* Föppl-structure dilithium peroxide, uniaxially strained by +0.8% along [11-20]: GGA-PBEsol theoretical bandgap 1.96 eV [observed: unstrained LiO (P63/mmc): optical gap 3.0 eV (powder, 295 K, UV/Vis diffuse reflectance)]
* LaLuAl2O6 [Pmma], Pmma order with 67% unlike pairs: PBE+D3(BJ) (remark: doubtful: it includes the strain energy of another functional's geometry) energy relative to the Imm2 ordering 11.09 meV per atom
* Sn2SiC [#160]: r2SCAN+rVV10 mean atomic volume 19.9 Å3/atom
* BaSnO3 (barium metastannate) [#167]: rigid-ion Morse (force field) E − E(Imma) 0.00 meV per atom
* SnMg2Br6, sheet, strained -3% along both in-plane axes: HSE06@PBE E_vac − E_CBM 3.23 eV
* W3TaS6Te2 [#187], +3% biaxial (0001) strain at constant perpendicular cell length: PBE+D3(BJ) E_strained − E_unstrained 25.28 meV per atom, mean in-plane normal stress in the tension-positive convention 6.819 GPa
* ZnCuPCl, sheet: GGA-PBEsol near-Fermi-level density of states (DOS, window half-width ≈ 0.2 eV) 0.954 states/eV per atom, degree of spin polarisation around EF -58.26 %, largest local spin magnetic moment μ_spin 0.213 μB
* Sb3B5N8 [#25], under 1 GPa pressure: PBE+D2 near-Fermi-level density of states (DOS, window half-width ≈ 0.4 eV) 0.324 states/eV per atom
* CuGaS2 (copper thiogallate) [#38]: DFT-LDA (remark: doubtful: it includes the strain energy of another functional's geometry) formation enthalpy -0.60 eV per atom
* InGaAl2N4 [Pm]: GGA-PBEsol mean atomic volume 11.9 Å3/atom
* InCu2YO4 [#12], lattice fixed to that of ScCu2InO4: DFT-LDA (remark: doubtful) directional harmonic mean hole mass ⟨1/mh*⟩⁻¹ 3.659 m_e
* YAuS3 [C2/c]: GGA-PBE density 5.366 g cm⁻³, avg. NN distance rNN 2.461 Å, lattice constant a 5.313 Å, b 12.11 Å, length of lattice vector c 7.646 Å, conventional unit-cell parameter β 105.9 °
* ε-indium(II) selenide: GW (G0W0@PBE) theoretical bandgap 0.83 eV [observed: band gap 1.31 eV (4 K, near-band-edge photoluminescence peak)]
* Ba2TiSnO6 [P4/mmm], +1.5% uniaxial strain along [100], other dimensions held: SevenNet-0 (machine-learned potential) E_strained − E_unstrained 2.353 meV per atom, uniaxial tensile stress (negative in compression) 3.531 GPa
* KNaNiF4 [Fmm2], -1.5% biaxial strain in the (001) plane: GGA-PBE mean atomic volume 14.2 Å3/atom
* theta-tantalum(III) nitride, uniaxially strained by +1.2% along [0001]: r²SCAN (remark: without LO-TO splitting) maximum zone-center phonon frequency (no LO-TO splitting) 528 1/cm
* HfTiSr2O6 [#123]: GGA-PBE density 6.211 g cm⁻³, avg. NN distance rNN 2.152 Å, lattice constant a 4.064 Å, length of lattice vector c 8.054 Å, mean Hf-site bond distance (CN = 6) 2.055 Å
* Zn6S5Se [P3m1], -2% biaxial strain in the (0001) plane: HSE06@PBE theoretical Eg^dir 2.690 eV
* Ir2CrTiB2 [#189]: GGA-PBE largest local spin magnetic moment μ_spin 0.880 μB
* Fe2Ta [#227]: GGA-PBEsol formation enthalpy -0.25 eV per atom [observed: Fe2Ta (P63/mmc): formation enthalpy -13.8 kcal/mol (298 K)]
* RhRu2YSi2 [#65], +3.38% shear deformation between [100] and [001]: PET-OMat-S (machine-learned potential) E_strained − E_unstrained 6.252 meV per atom, tangential stress 3.651 GPa
* BiGaZr2Te2 [#115]: GGA-PBEsol mean atomic volume 23.1 Å3/atom
* Ga2TeSe [#156], under 2 GPa pressure: GLLB-SC theoretical Eg^dir 0.862 eV [observed: GaTe0.5Se0.5 (alloy, monoclinic, C2/m): band gap 1.8 eV (nanostructure, photoluminescence)]
* Bi3TeSe2 [#164], +1.5% equibiaxial strain in (0001): PBE+D3(BJ) lattice constant a 4.357 Å, length of lattice vector c 22.48 Å, density 8.200 g cm⁻³, avg. NN distance rNN 2.982 Å, shortest center-to-vertex distance in the Bi coordination polyhedron 2.898 Å, longest Bi–X distance (X = first-shell neighbor) 3.392 Å [observed: unstrained Bi3TeSe2 (telluronevskite, P-3m1): a = 4.264, c = 23.25 Å]